{"compound": "CrOCl", "space_group": "Pmmn", "method": "r2SCAN", "magnetic moment [Bohr magnetons per atom]": 1.0}
{"compound": "trippkeite copper(II) metaarsenite", "method": "r2SCAN", "remark": "with HSE06's ε∞", "maximum Gamma-point phonon wavenumber with the LO-TO correction [cm⁻¹]": 784}
{"compound": "hafnium germanate (HfGeO4)", "space_group": "No. 88", "method": "vdW-DF2", "shear modulus (isotropic average) [GPa]": 87.5, "isotropic Young's modulus [GPa]": 228, "ν (polycrystalline)": 0.303, "C11 [GPa]": 368, "C12 [GPa]": 147, "C13 [GPa]": 116}
{"compound": "Dy4GaSbS9", "space_group": "Aea2", "method": "rev-vdW-DF2", "heat of formation [eV per atom]": -1.7}
{"compound": "Heusler Co2FeGe", "space_group": "Fm-3m", "method": "HSE06", "spin moment of cobalt [Bohr magnetons]": 1.59, "spin moment of iron [Bohr magnetons]": 3.31, "measured": "ordered moment 2.56 μB (for Fe, 5 K, powder neutron diffraction)"}
{"compound": "rocksalt lead(II) selenide", "space_group": "No. 225", "method": "r2SCAN-L", "heat of formation [eV per atom]": -0.7, "measured": "formation enthalpy -0.5332 eV/atom (298 K)"}
{"compound": "lithium barium fluoride (LiBaF3)", "space_group": "No. 221", "system": "at the r2SCAN geometry", "method": "r2SCAN with independent particles and r2SCAN's gap, at long wavelengths", "refractive index n": 1.60, "birefringence δ": 0.000, "measured": "refractive index 1.544 (powder, at 589 nm, grain immersion)"}
{"compound": "D022 VNi3", "space_group": "I4/mmm", "method": "BLYP", "spin moment of vanadium [Bohr magnetons]": 0.00, "spin moment of nickel [Bohr magnetons]": 0.00}
{"compound": "K2SO4", "space_group": "Pnma", "method": "vdW-DF-cx", "heat of formation [eV per atom]": -2.0, "measured": "formation enthalpy -1438 kJ/mol (orthorhombic)"}
{"compound": "Ba1 Gd2 O5 Zn1", "space_group": "No. 62", "method": "r2SCANh", "calculated Eg [eV]": 4.4}
{"compound": "Ba1 Na1 O9 P3", "space_group": "No. 19", "method": "vdW-DF3-opt2", "average volume per atom [A^3/atom]": 14, "measured": "volume 14.02 Å³/atom (diffraction)"}
{"compound": "spinel zinc gallate", "system": "at the r2SCAN geometry", "method": "G0W0 from r2SCAN", "calculated minimum direct band gap [eV]": 5.24}
{"compound": "rutile germania", "space_group": "No. 136", "method": "r2SCANh", "calculated Eg [eV]": 3.7, "measured": "band gap 4.68 eV (rutile, 10 K, optical absorption)"}
{"compound": "B12 Ga3 I1 K3 S12 Sm1", "space_group": "No. 182", "method": "revTPSS", "average volume per atom [A^3/atom]": 21, "measured": "volume 21.05 Å³/atom (293 K, diffraction)"}
{"compound": "sigma-phase Ta2Al", "method": "PBE0", "heat of formation [eV per atom]": -0.4, "measured": "formation enthalpy -34.2 kJ/mol (298 K, Knudsen effusion mass spectrometry)"}
{"compound": "monoclinic tungsten(VI) oxide", "space_group": "No. 14", "method": "HSEsol", "calculated minimum direct band gap [eV]": 2.72, "measured": "smallest direct gap 3.5 eV (direct optical gap, photoelectrochemical)"}
{"compound": "disilicon dinitride oxide (Si2ON2)", "space_group": "No. 36", "method": "revPBE", "heat of formation [eV per atom]": -1.5, "measured": "formation enthalpy -925 kJ/mol (sinoite, 298.15 K)"}
{"compound": "rocksalt thulium arsenide", "space_group": "No. 225", "method": "AM05", "average volume per atom [A^3/atom]": 23, "measured": "volume 23.28 Å³/atom (diffraction)"}
{"compound": "thiospinel CuV2S4", "method": "vdW-DF2", "magnetic moment [Bohr magnetons per atom]": 0.4}
{"compound": "Ni2NbAl", "space_group": "Fm-3m", "method": "vdW-DF3-opt2", "average volume per atom [A^3/atom]": 13}
{"compound": "ceria (cerium dioxide)", "space_group": "No. 225", "system": "at the r2SCAN geometry", "method": "PBE0", "calculated minimum direct band gap [eV]": 4.44, "measured": "smallest direct gap 3.27 eV (cubic fluorite, powder, UV-vis absorption)"}
{"compound": "BiCu3S3", "space_group": "P212121", "method": "PBE0", "average volume per atom [A^3/atom]": 20, "measured": "volume 19.26 Å³/atom (diffraction)"}
{"compound": "zincblende gallium(III) nitride", "method": "LAK", "heat of formation [eV per atom]": -0.6, "measured": "GaN (P63mc): formation enthalpy -0.817 eV/atom (standard heat of formation extracted from N2 equilibrium pressure curve, equilibrium N2 pressure)"}
{"compound": "monoclinic indium tantalate", "method": "HSEsol", "calculated minimum direct band gap [eV]": 5.57}
{"compound": "Ba2 O18 Te3 V4", "space_group": "No. 15", "method": "RPBE", "remark": "it relaxed far from the starting structure", "lattice parameter a [Å]": 21.272, "unit-cell edge length b [Å]": 6.067, "lattice constant c [Å]": 15.425, "β angle [degrees]": 100.92}
{"compound": "powellite (calcium molybdate)", "system": "structure relaxed with r2SCAN+rVV10", "method": "r2SCAN", "remark": "of the electrons alone, at long wavelengths", "refractive index n": 1.95, "birefringence δ": 0.00505, "measured": "refractive index 1.97 (powellite, at 589 nm, anisotropic crystal), size of the birefringence 0.011 (powellite, at 589 nm)"}
{"compound": "rocksalt barium monoxide", "space_group": "No. 225", "method": "B3LYP", "C33 [GPa]": 116, "C44 [GPa]": 38.9, "C66 [GPa]": 38.9, "measured": "C44 35.5 GPa (single crystal, 293 K, ultrasonic)"}
{"compound": "Cd1 Cs1 Se3 Y1", "space_group": "No. 63", "system": "structure relaxed with r2SCAN+rVV10", "method": "G0W0 from r2SCAN", "calculated minimum direct band gap [eV]": 3.74, "measured": "optical gap 2.54 eV (for light along the 11.1 Å axis, at an unstated temperature, by optical absorption, on a single crystal)"}
{"compound": "cubic silicon pyrophosphate", "space_group": "No. 205", "method": "r2SCAN+D3", "remark": "the highest polar mode's", "zone-centre transverse optical phonon frequency [cm⁻¹]": 1228}
{"compound": "olivine lithium nickel phosphate", "method": "PBE+U", "spin moment of nickel [Bohr magnetons]": 1.74, "measured": "ordered moment 2.2 μB (olivine, for Ni)"}
{"compound": "zinc telluride (ZnTe)", "space_group": "No. 216", "method": "r2SCANh", "bulk modulus [GPa]": 50, "measured": "bulk modulus 50 GPa"}
{"compound": "C1 S1 Ti2", "space_group": "No. 194", "method": "revPBE", "shear modulus (isotropic average) [GPa]": 128, "isotropic Young's modulus [GPa]": 308, "ν (polycrystalline)": 0.200, "C11 [GPa]": 319, "C12 [GPa]": 91.6, "C13 [GPa]": 94.8, "measured": "shear modulus 125 GPa (hexagonal 211 MAX phase, ceramic, 300 K, ultrasonic echo-pulse), Young's modulus 290 GPa (211 MAX phase), Poisson's ratio 0.16 (ultrasonic pulse-echo sound velocities)"}